- SnC2O6 in C222, #21: SevenNet-0 (machine-learned potential) cell volume per atom 11.1 Å³ per atom
- zinc blende indium(III) nitride: r2SCAN+rVV10 cell volume per atom 15.5 Å³ per atom; vs expt.: InN (P63mc): volume = 15.39 Å³/atom (diffraction)
- MoReS2Te2 in Pm, #6, at 2 GPa: PBE+D3(BJ) cell volume per atom 20.0 Å³ per atom
- MgZn2O3 in P-3m1, +1.5% biaxial strain in the (0001) plane: SevenNet-0 (machine-learned potential) cell volume per atom 10.2 Å³ per atom
- CuNbO3 in R3c, #161: SevenNet-l3i5 (machine-learned potential) cell volume per atom 11.5 Å³ per atom; vs expt.: CuNbO3 (C2/m): volume = 13.54 Å³/atom (diffraction)
- CdMn2O4 (cadmium manganite) in Fddd, #70: PBE cell volume per atom 12.3 Å³ per atom
- PdAg in Pm, #6: PBEsol cell volume per atom 15.5 Å³ per atom
- ScAlO3 (scandium aluminate) in R-3, #148, R3 order with 57% unlike pairs: PBEsol cell volume per atom 10.0 Å³ per atom; vs expt.: ScAlO3 (Pnma): volume = 9.30 Å³/atom (293 K, diffraction)
- Ni4O5 in Cmcm: r2SCAN (remark: doubtful) cell volume per atom 8.9 Å³ per atom
- spinel zinc thiochromite: r2SCAN+rVV10 cell volume per atom 17.7 Å³ per atom; vs expt.: volume = 17.72 Å³/atom (diffraction)
- PbSi5Ge6 in P3m1, #156: r2SCAN cell volume per atom 22.7 Å³ per atom
- In5P3As2 in R3m: GFN1-xTB (tight binding) cell volume per atom 27.1 Å³ per atom